Task: estimate the r2SCAN+rVV10 result for MgBe2Se3 (Cmc21).
Answer: atomic volume 19.7 Å³/atom

Q: What does r2SCAN give for PdSnSe (P213, #198)?
A: The atomic volume is 21.1 Å³/atom.

Q: What does r2SCAN give for NiIrSi (F-43m)?
A: The atomic volume is 13.4 Å³/atom.

Task: estimate the revTPSS result for La2Ga6Al (P-3m1).
Answer: atomic volume 20.0 Å³/atom

Q: What does r2SCAN give for Mo5B6 (Cmmm)?
A: The atomic volume is 9.8 Å³/atom.

Task: estimate the r2SCAN+rVV10 result for Sc6RuBi2 (P-62m, #189).
Answer: atomic volume 22.9 Å³/atom

Q: What does r2SCAN give for TaZn2Al (P4/mmm, #123)?
A: The atomic volume is 14.9 Å³/atom.

Task: estimate the r2SCANh result for CuAlSeS (I212121).
Answer: atomic volume 19.9 Å³/atom

Q: What does r2SCAN give for ZrPdGa2 (Pnma, #62)?
A: The atomic volume is 16.7 Å³/atom.

Task: estimate the r2SCAN result for La2Rh4SnSb3 (P-4m2, #115).
Answer: atomic volume 21.7 Å³/atom

Q: What does r2SCAN+rVV10 give for NiCd15Sn16As24P8 (P1, #1)?
A: The atomic volume is 26.9 Å³/atom.

Task: estimate the r2SCANh result for Ca8Ti15GeO40 (Cm, #8).
Answer: atomic volume 12.7 Å³/atom

Experimentally, FeSiO3 (Pbca) has a volume of 10.94 Å³/atom (diffraction).
Q: What does r2SCAN+U give for C2/c clinoferrosilite (FeSiO3)?
A: The atomic volume is 11.2 Å³/atom.

Q: What does r2SCAN give for Mg3NiRh2 (Cmmm)?
A: The atomic volume is 14.4 Å³/atom.

Task: estimate the r2SCAN+rVV10 result for TiGeO4 (Cmmm, #65).
Answer: atomic volume 9.8 Å³/atom

Q: What does r2SCAN+rVV10 give for AgMnBr4 (P21/c, #14)?
A: The atomic volume is 26.3 Å³/atom.